Formula; Symmetry; System; Method; Remark; Result; lab value
HfAu₆Zn; C2/m; -; r²SCAN; -; heat of formation -0.3 eV atom⁻¹; -
RhTeCl; C2/m; -; GW (G0W0@r2SCAN); -; calculated band gap E_g 1.5 eV; band gap 0.7 eV (295 K, transmission EELS excitation onset)
Mg₅Rh₆Sb; Immm; -; r²SCAN; -; "nearest-neighbour bond length d(Rh–Sb) 2.65 angstrom; nearest-neighbour bond length d(Mg–Rh) 2.67 angstrom"; -
wurtzite-derived Mg₂SbN₃; -; 121Sb Mössbauer spectrum; r²SCAN; -; "Sb Mössbauer isomer shift with respect to InSb 4.60 mm/s; nuclear quadrupole coupling constant of antimony 7.04 mm/s; EFG V_zz (Sb) -16.1 ×10²¹ V/m²; EFG asymmetry (Sb) 0.75"; -
Pd₅PbSi; P4/mmm; -; r²SCAN; -; "nearest-neighbour bond length d(Pd–Si) 2.44 angstrom; nearest-neighbour bond length d(Pd–Pb) 2.83 angstrom"; -
YbPtIn; P-62m; -; r²SCAN; -; "EFG V_zz (In) -2.26 ×10²¹ V/m²; EFG asymmetry (In) 0.05; In quadrupolar coupling constant C_Q (absolute value) 42.2 MHz; frequency of the uppermost In NQR line 7.04 MHz"; -
Ti₂VIr₅; Pbam; -; r²SCAN; -; "D(E_F) with spin-orbit interaction 0.56 per eV per atom; cohesive energy E_c including the spin-orbit interaction 6.51 eV atom⁻¹"; -
CuPtWO₆; Pc; -; r²SCAN; -; magnitude of the Cu spin magnetic moment with spin-orbit coupling 0.66 Bohr magnetons; -
TmAuAl; Pnma; -; r²SCAN; -; heat of formation -0.9 eV atom⁻¹; -
Sc₈MgNi₂; C2/m; -; r²SCAN; -; "ω_p 1.51 eV; square root of the mean-square Fermi velocity 1.65 ×10⁵ m/s; electrical resistivity times electron MFP 39.3 ×10⁻¹⁶ Ω m²; lowest free-carrier plasma energy 0.85 eV; largest intraband plasma frequency 2.23 eV; ρ × λ (best axis) 19.8 ×10⁻¹⁶ Ω m²"; -
MgZr₄Zn₅; P4/mmm; -; r²SCAN; -; average imaginary part of the interband relative permittivity (800–2500 nm) 36; -
MnSbTe; P2₁/c; -; r2SCAN+rVV10; -; "Sb quadrupolar coupling constant C_Q (absolute value) 536 MHz; frequency of the uppermost Sb NQR line 160 MHz; EFG V_zz (Te) 28.2 ×10²¹ V/m²; EFG asymmetry (Te) 0.26"; -
AgBiP2Se6; R-3; -; r2SCAN+rVV10; -; VB1–VB2 splitting 0.07 eV; -
InGeTe₃; R-3; -; r2SCAN+rVV10; -; "hole eff. mass (ab plane) 0.41 mₑ; effective hole mass along the crystallographic c axis 1.0 mₑ"; -
Ba₃Au₂P₄; C2/m; -; r2SCAN+rVV10; -; calculated E_gap with SO coupling 0.00 eV; -
Ag2BeGeO4; I-4; -; HSE06; -; "calculated E_g^dir 2.52 eV; calculated E_gap with SO coupling 2.16 eV"; -
C₁₆H₂₀Cl₂NiO₁₀; P-1; -; r2SCAN+rVV10; -; "mean net atomic charge of Ni from Bader analysis 1.38 e; mean net atomic charge of H from Bader analysis 0.30 e; mean net atomic charge of C from Bader analysis 0.35 e; mean net atomic charge of O from Bader analysis -1.24 e; mean net atomic charge of Cl from Bader analysis -0.25 e"; -
LiHBrCl; Cm; -; r2SCAN+rVV10; -; "H quadrupolar coupling constant C_Q (absolute value) 0.131 MHz; frequency of the uppermost H NQR line 0.098 MHz; EFG V_zz (Br) 4.48 ×10²¹ V/m²; EFG asymmetry (Br) 0.67; Br quadrupolar coupling constant C_Q (absolute value) 33.5 MHz; frequency of the uppermost Br NQR line 17.9 MHz"; -
SmZnGa; P6₃/mmc; -; r²SCAN; -; "gallium 4p occupation number per atom 2.9; barycentre of the filled part of the Ga 4p band referenced to the Fermi energy -1.91 eV"; -
Fe₃Co₄Pt; P4/mmm; -; r²SCAN; -; heat of formation -0.2 eV atom⁻¹; -
Ac₃NpO₆Cl₃; P6₃/m; -; r²SCAN; -; separation of the two highest valence bands in the VBM spin channel 0.74 eV; -
Rb2VSeS2; C2/m; -; r2SCAN+rVV10 shifted to the HSE06 gap; -; "calculated optical absorption onset relative to E_g 0.18 eV; direct absorption onset at α = 10 μm⁻¹ 3.33 eV; coefficient of direct absorption for 589 nm light 0.00 per μm; ideal solar cell efficiency for a 0.5 μm thick absorber with direct absorption only 13.4 %"; -
CsBiCr₂O₈; C2/m; -; r²SCAN; -; "m_e*[010] 0.70 mₑ; electron effective mass along [100] 1.3 mₑ"; -
MgHfIr₄Zn₂; P4/mmm; -; r²SCAN; metallic, and in good metals electrons carry most of the heat; "Pugh ratio (K/G) 2.28; longitudinal elastic wave velocity (v_l) 4.62 km/s; speed of sound (transverse waves) 2.43 km/s; Debye velocity 2.72 km/s; Debye temp. 330 K; glass limit of κ_lat 0.88 W m⁻¹ K⁻¹"; -